First-principles data

When Si(N) (site 2 of 3) in YSc4N5 (space group R-3m) (site fraction 1/15) is calculated with DFT-PBEsol, the substitutional energy is 6.22 eV.
We ran DFT-PBE on SnPbSi2Ge4 (space group Cm) and found that its transverse wave speed cT in a polycrystalline solid is 2.530 km s⁻¹ and its θD from the mean sound velocity is 280.8 K.
We ran DFT-PBE on a (10-10) slab of 4H-SiC (10.7-Å-thick slab passivated with hydrogen) and found that its ionization potential (IP) is 5.00 eV.
We ran DFT-PBE on a (010) slab of HfSnO4 (space group Pnc2) (d_slab = 4.9 Å) and found that its electron affinity is 5.38 eV.
When WCrPN (space group P3m1) is calculated with DFT-PBEsol (remark: doubtful), the mean density of states in a window of roughly ±0.4 eV centred on EF is 0.676 states/eV per atom.
When ordered SrHf0.5Zr0.5O3 (space group P4/mcc) is calculated with DFT-PBEsol, the ⟨ε∞⟩ is 4.562.
When a (11-20) slab of InGaAlAs3 (space group P3m1) (d_slab = 8.2 Å) is calculated with DFT (LDA), the theoretical direct gap Eg,dir is 1.158 eV.
When HfTiSi2 (space group Pmc21) is calculated with DFT-PBEsol, the mean density of states in a window of roughly ±0.2 eV centred on EF is 0.274 states/eV per atom.
We ran revPBE on CoNiSi2 (space group P21) and found that its theoretical band gap is 0.00 eV.
We ran DFT (LDA) on a (100) slab of NiAl5 (space group C2/m) (d_slab = 13.3 Å) and found that its workfunction is 4.19 eV.
When the (11-20) surface of CdSe (space group P63/mmc) (4.1 Å film) is calculated with DFT-PBE, the electron affinity is 4.76 eV. In experiments on CdSe (wurtzite, P63mc), the electron affinity is 4.95 eV (300 K).
We ran DFT (LDA) on neutral Vac(P) (site 4 of 4) in ordered InP0.8As0.2 (space group Cm) (calculated in a cell of 30 atoms) (remark: doubtful) and found that its M_tot per cell is 0.001 μB and its largest single-site spin moment (m_max) is 0.000 μB.
We ran DFT-PBE on a (11-20) slab of ordered Zn0.5Hg0.5S0.5Te0.5 (space group P3m1) (d_slab = 8.6 Å) and found that its electron affinity is 4.42 eV.
We ran DFT-PBE on a sheet of CuSe (space group P4/nmm) (3 layers) and found that its workfunction is 5.49 eV.
When a (101) slab of defect stannite ZnIn2Se4 (d_slab = 10.2 Å) is calculated with DFT-PBEsol, the ionization potential (IP) is 5.72 eV.
When As(S) in ordered InSe0.5S0.5 (space group R3m) (site fraction 1/7) is calculated with PBE+D3(BJ), the lattice parameter along the a axis is 3.989 Å, the unit-cell edge length c is 24.20 Å, the avg. dopant–NN distance (3 neighbors) is 2.622 Å and the ΔV/V (per-atom volumes) is 0.010 %.
We ran DFT-PBEsol on FeCoB (space group Fmmm) and found that its magnetic moment is 0.93 μB per atom.
We ran DFT-PBE on a neutral Ga vacancy (site 1 of 4) in Ga4AlAs5 (space group R3m) (30-atom cell) (remark: doubtful) and found that its M_tot per cell is 0.399 μB and its largest single-site spin moment (m_max) is 0.076 μB.
When In2AsSb (space group Pmn21) is calculated with DFT-PBE, the lattice parameter along the a axis is 4.527 Å, the cell parameter along the b axis is 9.068 Å, the unit-cell edge length c is 6.360 Å, the theoretical density is 5.423 g/cc, the average nearest-neighbor distance is 2.716 Å and the minimum interatomic distance is 2.673 Å.
When Cd4MnTe5 (space group I-4) is calculated with DFT-HSE06, the theoretical widest gap in the density of states around EF is 1.648 eV, the theoretical gap between the highest occupied and lowest unoccupied levels is 1.648 eV and the largest single-site spin moment (m_max) is 4.436 μB. As measured, Cd4MnTe5 (alloy, F-43m) has a band gap of 1.72 eV (UV-visible-NIR absorption edge).
We ran DFT-r2SCAN on a (110) slab of Nb2Cr2CN (space group P4mm) (d_slab = 6.4 Å) and found that its surface energy per unit area is 2.04 J/m2.
We ran DFT-PBEsol on a neutral N interstitial in WC-type NbN (space group P-6m2) (54-atom cell) and found that its mean density of states in a window of roughly ±0.4 eV centred on EF is 0.156 states/eV per atom.
We ran DFT-PBEsol on a (11-20) slab of ordered Ga0.5Al0.5N (space group P3m1) (d_slab = 9.4 Å) and found that its theoretical direct gap Eg,dir is 2.322 eV.
We ran PBE+D3(BJ) on MgAl2S4 (space group R-3m) and found that its hole effective mass (harmonic mean over directions) is 0.930 m0.